{"compound": "Mo2Ga3 (211)", "space_group": "#127", "method": "r2SCAN meta-GGA", "surface energy [J/m²]": 0.93}
{"compound": "NaBa8Cu3(AsO4)7(SO4)", "space_group": "#1", "method": "r²SCAN+U", "ρ_calc [g/cc]": 4.38, "formation energy with respect to competing phases [meV per atom]": 21}
{"compound": "Zn2ScTi2TaO10", "space_group": "#57", "method": "r2SCAN meta-GGA", "ρ_calc [g/cc]": 5.27, "formation energy with respect to competing phases [meV per atom]": 42, "E_coh [eV/atom]": 6.22}
{"compound": "Al3GeP2", "space_group": "I-4m2", "system": "(103) surface", "method": "DFT (PBEsol)", "surface energy [J/m²]": 0.95}
{"compound": "Ti6N7", "space_group": "P-3m1", "system": "(0001) surface", "method": "r²SCAN+rVV10", "surface energy [J/m²]": 0.36}
{"compound": "Ce6InO12", "space_group": "P-3m1", "method": "r2SCAN meta-GGA", "heat of formation [eV/atom]": -3.44}
{"compound": "PbMg2O4", "space_group": "#91", "method": "r2SCAN meta-GGA", "ρ_calc [g/cc]": 6.20, "E_coh [eV/atom]": 4.62}
{"compound": "Zn16Si16N31H", "space_group": "#1", "method": "r²SCANh", "net spin moment [μ_B/atom]": 0.00}
{"compound": "Rb2GdScO4", "space_group": "#7", "method": "r2SCAN meta-GGA", "G-modulus [GPa]": 15, "Young's modulus E [GPa]": 40}
{"compound": "Y6IrO12", "space_group": "#148", "method": "r2SCAN meta-GGA", "ρ_calc [g/cc]": 5.95, "formation energy with respect to competing phases [meV per atom]": -24, "E_coh [eV/atom]": 6.73}
{"compound": "Mn3O2(TeO3)2", "space_group": "#12", "method": "r²SCAN+U+rVV10", "heat of formation [eV/atom]": -1.60}
{"compound": "wurtz-stannite Li2CdSnS4", "observed": "band gap 3.26 eV (powder, diffuse reflectance)", "method": "r2SCAN meta-GGA", "theoretical electronic band gap [eV]": 2.45}
{"compound": "Pb3Bi2S6", "space_group": "#166", "method": "r²SCAN+rVV10", "theoretical electronic band gap [eV]": 0.93}
{"compound": "In32GeBi30Te", "space_group": "#25", "method": "r²SCAN+rVV10", "ρ_calc [g/cc]": 8.67, "formation energy with respect to competing phases [meV per atom]": 27, "E_coh [eV/atom]": 2.64, "DOS at the Fermi level [per eV per atom]": 0.23}
{"compound": "MgGa2O4", "space_group": "Imma", "observed": "MgGa2O4 (spinel, Fd-3m): density 5.298 g/cm³ (X-ray density)", "method": "HSE06 hybrid DFT", "theoretical min. direct gap [eV]": 4.60, "theoretical band gap including spin-orbit coupling [eV]": 4.60, "ρ_calc [g/cc]": 5.30, "formation energy with respect to competing phases [meV per atom]": 7}
{"compound": "NaCu3Ti4O12", "space_group": "P-1", "method": "r2SCAN meta-GGA", "theoretical electronic band gap [eV]": 0.00}
{"compound": "LiCa2Mg12Ni4AlO20", "space_group": "#8", "method": "r²SCAN+U+rVV10, without spin-orbit coupling, at 300 K", "conduction-band density of states effective mass [m₀]": 3.39, "hole density-of-states effective mass [m₀]": 4.29}
{"compound": "NaSr5Ni8Zn2Si2", "space_group": "#164", "method": "r²SCAN+rVV10", "Wulff-shape surface energy Σγ_hkl A_hkl/ΣA_hkl [J/m²]": 0.62, "surface area fraction of the dominant form on the equilibrium crystal shape [%]": 62, "Wulff shape flatness": 3.24, "crystal elongation from the Wulff construction": 1, "Wulff shape sphericity Ψ": 0.72, "E_form (5 nm NP) [eV/atom]": -0.131}
{"compound": "Na4Cr5O10", "space_group": "#12", "method": "r²SCAN+U", "remark": "the magnetic order is undecided", "max. atomic moment [μB]": 2.37, "saturation magnetization [T]": 0.00, "lowest energy among non-FM spin configurations, referenced to FM [meV per magnetic atom]": -6.8}
{"compound": "MoO(PO4)", "space_group": "#85", "method": "HSE06 hybrid DFT", "theoretical electronic band gap [eV]": 2.92}
{"compound": "Ti2GaGe", "space_group": "#123", "method": "DFT-LDA", "net spin moment [μ_B/atom]": 0.00}
{"compound": "AgIn3As2S2", "space_group": "#115", "system": "hydrogen in an interstitial position", "method": "the study of a defect (r²SCAN+rVV10, against HSE06's band edges)", "defect formation energy E_f (EF at midgap, most favorable chemical potentials) [eV]": 0.90}
{"compound": "PdIn14Ge6S28", "space_group": "P-1", "method": "r²SCANh", "ρ_calc [g/cc]": 4.55, "formation energy with respect to competing phases [meV per atom]": 109}
{"compound": "PaTaC2", "space_group": "#62", "method": "r2SCAN meta-GGA", "bulk modulus [GPa]": 252}